First-principles data

pyrophanite (manganese metatitanate) in R$\bar{3}$ by DFT (LDA) → lattice constant a 5.008 Å, lattice constant c 13.884 Å [experimental value: a = 5.155, c = 14.18 Å (pyrophanite, ilmenite type, 298 K, X-ray diffraction)]
bcc elemental sodium by revTPSS → lattice constant a 4.213 Å [experimental value: a = 4.291 Å (cI2)]
double perovskite Ca$_{2}$AlNbO$_{6}$ by r2SCAN+D4 → lattice constant a 5.348 Å, lattice constant b 5.414 Å, lattice constant c 9.277 Å, cell angle β 125.08 degrees [experimental value: a = 5.378, b = 5.416 Å (diffraction, on the paper's own axes)]
Nb1 Ni3 in Pmmn by DFT-HSE06 → lattice constant a 4.221 Å, lattice constant b 5.028 Å, lattice constant c 4.500 Å [experimental value: a = 4.25, b = 5.11, c = 4.54 Å (diffraction, on the paper's own axes)]
trirutile-type nickel tantalate by BLYP → lattice constant a 4.826 Å, lattice constant c 9.211 Å [experimental value: a = 4.7, c = 9.1 Å (trirutile)]
double perovskite Cs2NaFeCl6 in Fm-3m by DFT (LDA) → lattice constant a 10.017 Å [experimental value: a = 10.34 Å (295 K, powder X-ray diffraction)]
Pt2Al3 in P-3m1 by HSE06+D3 → lattice constant a 4.161 Å, lattice constant c 5.105 Å [experimental value: a = 4.207, c = 5.173 Å (Ni2Al3 type, powder XRD with LaB6 standard)]
karrooite (magnesium dititanate) by B3LYP → lattice constant a 3.731 Å, lattice constant b 9.775 Å, lattice constant c 10.101 Å [experimental value: a = 3.745, b = 9.728, c = 9.99 Å (diffraction, on the paper's own axes)]
yttrium tritelluride in Cmcm by DFT-PBEsol → lattice constant a 4.220 Å, lattice constant b 25.425 Å, lattice constant c 4.344 Å
chalcopyrite cadmium silicon diphosphide by HSEsol → lattice constant a 5.638 Å, lattice constant c 10.447 Å [experimental value: a = 5.678, c = 10.423 Å (tetragonal)]
B20 manganese silicide in P2$_{1}$3 by DFT-PBE → lattice constant a 4.518 Å [experimental value: a = 4.558 Å (B20, powder, 298 K, XRD Rietveld refinement)]
inverse spinel diiron nickel tetraoxide in Imma by DFT-PBEsol → lattice constant a 5.782 Å, lattice constant b 5.850 Å, lattice constant c 8.157 Å
K2 Pd1 Se10 in Pbam by revTPSS → lattice constant a 8.414 Å, lattice constant b 16.601 Å, lattice constant c 11.203 Å
α-dysprosium sesquisulfide by vdW-DF3-opt2 → lattice constant a 7.232 Å, lattice constant b 3.858 Å, lattice constant c 15.058 Å [experimental value: a = 7.282, b = 3.878, c = 15.14 Å (295 K, powder X-ray diffraction, on the paper's own axes)]
anatase (titanium(IV) oxide) by revPBE → lattice constant a 3.817 Å, lattice constant c 9.775 Å [experimental value: a = 3.785, c = 9.514 Å (anatase)]
B6 Ba2 H4 O13 in P2$_{1}$ by vdW-DF-cx → lattice constant a 6.805 Å, lattice constant b 8.716 Å, lattice constant c 8.419 Å, cell angle β 100.77 degrees